DFT results

| Formula | Space group | System | Theory | Remark | Result | experiment |
|---|---|---|---|---|---|---|
| AgAu3Hg4Se2S2 | P1 | - | GGA-PBEsol | doubtful | lattice parameter b 7.096 Å; unit-cell parameter c 7.226 Å | - |
| HfPtGe | Pnma | - | r²SCAN | - | a-axis length 6.629 Å; lattice parameter b 3.966 Å; unit-cell parameter c 7.664 Å | a = 6.603, b = 3.95, c = 7.617 Å (quoted from experiment, on the paper's own axes) |
| MnAg₃Se₄ | I4̄2m | - | MACE-MPA-0 (machine-learned potential) | - | elastic stiffness coefficient c44 12.57 GPa; Voigt-Reuss-Hill Poisson ratio ν_VRH 0.408; longitudinal wave velocity of the polycrystalline aggregate 3.341 km s⁻¹; vt (polycrystal) 1.317 km s⁻¹; θD from the mean sound velocity 149.6 K | - |
| MgCd₃Zn₂S₆ | P31m | (101̄0) surface, 17.9 Å thick layer | HSE12 | - | calculated lowest direct bandgap 3.318 eV | - |
| BaMgAu₂Zn | - | (100) film, film thickness ~9 Å | HISS | - | mean density of states in a window of roughly ±0.2 eV centred on EF 0.484 states/eV per atom | - |
| CrPd₂Au | P4/mmm | Ni substituting for Cr, 1 out of 8 | MACE-MPA-0 (machine-learned potential) | - | substitutional energy 0.52 eV | - |
| NiV₂S₄ | C2/m | (001) surface, 10.4 Å thick layer | AM05 | - | mean density of states in a window of roughly ±0.2 eV centred on EF 0.822 states/eV per atom | - |
| Nb3Te | Pm-3n | In substituting for Nb, 1 in 24 | r2SCAN+SOC | - | mean density of states in a window of roughly ±0.4 eV centred on EF 0.568 states/eV per atom | - |
| La₂Rh | - | (11-20) film, film thickness ~8 Å | GGA-PBEsol | - | mean density of states in a window of roughly ±0.2 eV centred on EF 1.210 states/eV per atom | - |
| VTaO4 | C2/m | neutral O vacancy (site 2 of 4), 36-atom cell | GGA-PBEsol | doubtful: it relaxed to a cell whose proportions differ from the given one's by over 8% | calculated highest occupied to lowest unoccupied eigenvalue gap 0.000 eV | - |
| MnPt₁₂In₃ | P4/mmm | neutral vacant In site (site 1 of 2), simulation box of 32 atoms | r²SCAN | - | mean density of states in a window of roughly ±0.4 eV centred on EF 0.732 states/eV per atom; spin polarization around the Fermi energy 6.93 %; cell spin magnetic moment 8.68 μ_B; highest spin moment of any atom 4.016 μ_B | - |
| SrCuZn₃ | Cmcm | (100) surface, 12.0 Å thick layer | HSEsol | - | electron work function 3.50 eV | - |
| Ca₃Ni₈In | R3m | Mn substituting for Ni (site 3 of 4), Mn doping level: 12.5% | GGA-PBEsol | - | mean density of states in a window of roughly ±0.4 eV centred on EF 0.770 states/eV per atom; spin polarization around the Fermi energy -8.13 %; cell spin magnetic moment 4.033 μ_B; highest spin moment of any atom 3.181 μ_B | - |
| NbTi5O12 | C2/m | neutral Ti vacancy (site 3 of 3), 36-atom cell, from the pure elements | GGA-PBEsol | - | formation enthalpy 9.52 eV | - |
| Pt₂Cu₃ | C2/m | neutral vacant Cu site (site 2 of 2), simulation box of 30 atoms | r²SCAN | - | avg. 1NN radial relaxation around the defect (+ outward, − inward) -0.023 Å; maximum host-atom displacement 0.040 Å | - |
| ZrPtSe₂Te₂ | P3m1 | neutral Zr-on-Pt antisite (next to 3 Se and 3 Te), 36-atom supercell, referenced to the pure elements | r2SCAN+rVV10 | - | formation enthalpy -1.53 eV | - |
| dicalcium manganate | Cmce | neutral vacant O site (6-fold site), simulation box of 28 atoms | HSE06 | not the ground state | calculated maximum gap around the Fermi energy 0.616 eV; calculated highest occupied to lowest unoccupied eigenvalue gap 0.000 eV; cell spin magnetic moment 14 μ_B; highest spin moment of any atom 3.527 μ_B | - |
| Mo2Rh2Pt5 | C2/m | - | GGA-PBEsol | - | mean density of states in a window of roughly ±0.2 eV centred on EF 0.866 states/eV per atom | - |
| Ti₃Ga | Pmmn | (100) surface, 9.2 Å thick layer | TM | - | calculated electronic band gap 0.00 eV | - |
| Cs₂NbSeCl₅ | I4mm | - | LDA | - | calculated maximum gap around the Fermi energy 1.501 eV; calculated highest occupied to lowest unoccupied eigenvalue gap 1.501 eV | - |
| MoO2 | - | (110) film, about 10 Å thick | HSE06 | - | mean density of states in a window of roughly ±0.2 eV centred on EF 0.311 states/eV per atom | - |
| Sr₆IrRh | Amm2 | - | GGA-PBEsol | - | mean density of states in a window of roughly ±0.4 eV centred on EF 0.593 states/eV per atom | - |
| AgAuN₂O₆ | P2 | - | LDA | - | calculated electronic band gap 0.97 eV | - |
| MgNbCo₂ | Fm3̄m | (110) surface, 4.2 Å thick layer | r²SCAN | - | mean density of states in a window of roughly ±0.2 eV centred on EF 0.895 states/eV per atom; spin polarization around the Fermi energy -39.79 %; highest spin moment of any atom 1.151 μ_B | - |